* C5Si3Zr2 in No. 160: revTPSS (remark: doubtful) electron band mass 0.68 m_0
* Cu5La2Ni5 in No. 38, -4.5% biaxial strain in the (001) plane: GGA-PBE calculated band gap 0.00 eV
* Bi2Cd3 in No. 224: GGA-PBE density 7.225 g cm⁻³, average nearest-neighbor distance 3.043 Å, cell parameter a 7.028 Å, mean distance between the cadmium site and the 4 closest atoms 3.043 Å
* N2SiZn in No. 160: HSE06@PBE calculated band gap 2.06 eV
* MoO6W in No. 38, -0.8% biaxial strain in the (001) plane: GGA-PBEsol calculated band gap 1.43 eV
* tetragonal O3PbTi, +1.6% biaxial strain in the (001) plane: PET-MAD-S 1.6 (machine-learned potential) energy relative to the unstrained structure 2.984 meV/atom, average in-plane normal stress (+ tensile, − compressive) 2.220 GPa
* TiZr2Se6 in Immm: r²SCAN (remark: doubtful: it includes the strain energy of another functional's geometry) ΔHf -1.08 eV atom⁻¹
* Cu4Ga2Hf3 in No. 189: r²SCAN ΔHf -0.36 eV atom⁻¹
* Cu2O2Sr in No. 141: GGA-PBE volume 15.2 Å³ per atom
* CoPtPdAg in Pmmm: EAM (force field) lowest ω_opt(Γ) (< 0 if imaginary) 117.0 cm-1
* cubic perovskite NbO3Sr in No. 221, -3% uniaxial strain along [001]: PET-OMAD-S (machine-learned potential) volume 12.8 Å³ per atom; vs expt.: unstrained NbO3Sr (Pnma): volume 13.07 Å³/atom (diffraction)
* Au4InSn in No. 146, at 8 GPa: PET-MAD-S 1.6 (machine-learned potential) volume 18.7 Å³ per atom
* Cr2N3Ta4 in No. 12: GGA-PBEsol density 13.44 g cm⁻³, average nearest-neighbor distance 2.049 Å, cell parameter a 5.036 Å, unit-cell parameter b 8.958 Å, unit cell dimension c 4.778 Å, conventional-cell β 94.32 deg
* Ti3Nb3Al2C4 in P3m1, +1% biaxial strain in the (0001) plane: LDA mean density of states in a window of roughly ±0.4 eV centred on EF 0.327 states/eV per atom
* MnRu4 in R-3m: GGA-PBE ΔHf 0.15 eV atom⁻¹
* Cd3SeTe2 in P3m1: PET-OMAD-S (machine-learned potential) elastic constant C44 12.17 GPa, ν (Hill average) 0.353, polycrystalline longitudinal sound velocity 3.285 km/s, S-wave velocity of the polycrystalline material 1.565 km/s, θD from elastic constants 164.8 K
* SSe3Sn2, atomically thin sheet: LDA cell parameter a 7.449 Å, average nearest-neighbor distance 2.631 Å, thickness excluding van der Waals radii 3.186 Å
* Al4N6ScY in No. 8, -1.5% biaxial strain in the (001) plane: r²SCAN calculated Eg (direct) 2.057 eV
* Cd2SSe in P3m1, on the lattice of Hg2SSe: MACE-MPA-0 (machine-learned potential) Hill-averaged shear modulus GH 14.52 GPa, Young's modulus (Voigt–Reuss–Hill average) 38.68 GPa, elastic constant C11 57.34 GPa, elastic constant C12 30.81 GPa, elastic constant C13 24.31 GPa, elastic constant C33 72.18 GPa
* AgTe2V in No. 166, on the lattice of AgSbTe2: GGA-PBEsol calculated band gap 0.00 eV
* ZrHf3O8 in I-42d: WC (remark: doubtful: it includes the strain energy of another functional's geometry) ΔHf -3.51 eV atom⁻¹
* HfN3Nb2 in No. 164: PET-MAD-S 1.6 (machine-learned potential) volume 11.1 Å³ per atom
* F6LiMg2Na in No. 38: LDA volume 10.0 Å³ per atom
* O13Pb4V4 in No. 1: PBE+U calculated band gap on the k-point mesh, which may exceed the true gap (0 if below 0.1 eV) 0.91 eV
* La2NiO6Si in No. 123, at 6 GPa: GGA-PBEsol (remark: not the ground state) volume change -2.740 %
* Ni3CuIn2 in P-6m2, at 6 GPa: GGA-PBEsol cell parameter a 4.220 Å, unit cell dimension c 5.147 Å, density 9.818 g cm⁻³, average nearest-neighbor distance 2.477 Å, minimum first-shell distance around In 2.436 Å, longest center-to-vertex distance in the In coordination polyhedron 2.758 Å
* BaMn2O6Sr in No. 187, +1.2% uniaxial strain along [1-100]: GGA-PBE (remark: not the ground state) total magnetic moment per atom 0.60 μB per atom
* BiO6Sc3 in No. 146, +1.5% uniaxial strain along [0001], other dimensions held: GGA-PBEsol energy relative to the unstrained structure 1.439 meV/atom, uniaxial stress (tension positive) 2.924 GPa
* CoNiRuSi6 in No. 156, +1.8% shear strain between [1-100] and [11-20]: GGA-PBE average nearest-neighbor distance 2.334 Å, minimum first-shell distance around Ru 2.395 Å, longest center-to-vertex distance in the Ru coordination polyhedron 2.514 Å
* FeMnNiPt in No. 47, +2.4% uniaxial strain along [100], other dimensions held: r²SCAN mean density of states in a window of roughly ±0.2 eV centred on EF 0.507 states/eV per atom, Fermi velocity averaged over the Fermi surface 4.850 10⁵ m/s, degree of spin polarisation around EF -41.22 %, largest local magnetic moment (spin contribution) 3.866 Bohr magnetons
* C5Hf3Nb2 in No. 166: PET-OMAD-S (machine-learned potential) volume 11.7 Å³ per atom
* AuBiSn2 in P-3m1: GGA-PBEsol ΔHf -0.07 eV atom⁻¹